Simulation summary

Within MACE-MPA-0 (machine-learned potential), La₂Rh₂SiGeN₂ in No. 74 (at a pressure of 5 GPa) is found to have a volume per atom of 16.3 Å³/atom. MoPt₅Cu₄ in No. 123 (under biaxial strain of -2% in the (001) plane) was studied in DFT (PBEsol), where its volume per atom equals 13.4 Å³/atom. Within PET-MAD-S 1.6 (machine-learned potential), PdNiGe2 in P21/m (-2.4% uniaxial strain along [001]) is found to have a volume per atom of 14.7 Å³/atom. Zn₆Te₅O in No. 23 was studied in r2SCAN meta-GGA, where its volume per atom equals 23.1 Å³/atom. Within r2SCAN meta-GGA, MgTaAu₆ in No. 123 (under biaxial strain of +1.2% in the (100) plane) is found to have a volume per atom of 17.6 Å³/atom. FeRhNi₄ in No. 38 was studied in DFT (PBEsol), where its volume per atom equals 11.2 Å³/atom. In the lab, unstrained Li2Si3O7 (Pbcm) shows a volume of 11.95 Å³/atom (298 K, diffraction). Within HSE06 hybrid DFT, Li2Si3O7 in Pbcm (-1.6% uniaxial strain along [100]) is found to have a volume per atom of 11.9 Å³/atom. In₂Ga₅P₆Sb in No. 160 was studied in PET-OMat-S (machine-learned potential), where its volume per atom equals 23.6 Å³/atom. Measurements on C6H6BIO2 (P-1) find a volume of 12.37 Å³/atom (193 K, diffraction). Within HSE06+D3, C₆H₆BIO₂ in No. 2 is found to have a volume per atom of 12.1 Å³/atom. Measurements on C14H12CoN2O10 (P-1) at ambient pressure find a volume of 9.77 Å³/atom (293 K, diffraction). C₁₄H₁₂CoN₂O₁₀ in No. 2 (at a pressure of 2 GPa) was studied in rVV10, where its volume per atom equals 8.6 Å³/atom. Pt2Ge2TeSe in P21 was studied in PET-OMAD-S (machine-learned potential), where its volume per atom equals 19.4 Å³/atom. Within PET-OMat-S (machine-learned potential), CaInSn in P63/mmc (at 1.5 GPa) is found to have a volume per atom of 26.9 Å³/atom. Within r2SCAN meta-GGA, CsMgAlP₂ in No. 12 is found to have a volume per atom of 27.6 Å³/atom. Within DFT (PBEsol), Mg₃YTe₄ in No. 65 (under biaxial strain of +2% in the (001) plane) is found to have a volume per atom of 27.5 Å³/atom. TaFe₂Al in No. 123 was studied in WC, where its volume per atom equals 12.8 Å³/atom. Experiment gives CoZn13 (C2/m) a volume of 14.32 Å³/atom (diffraction). CoZn13 in C2/m was studied in DFT-LDA, where its volume per atom equals 12.7 Å³/atom.